{"formula": "Cd3 O4 Zn1", "sg": "Cmmm, No. 65", "xc": "PBE0-1/3", "calculated direct gap Eg,dir [eV]": 2.290, "measured": "Cd3 O4 Zn1 (alloy, Fm-3m): optical gap = 2.8 eV"}
{"formula": "InScTe", "sg": "P4/nmm", "xc": "DFT (r2SCAN)", "a-axis length [Å]": 4.636, "cell parameter along the c axis [Å]": 8.642, "density [g/cm³]": 5.138, "nearest-neighbor distance averaged over all atoms [Å]": 3.093, "mean bond length at the In site for 5-fold coordination [Å]": 3.517}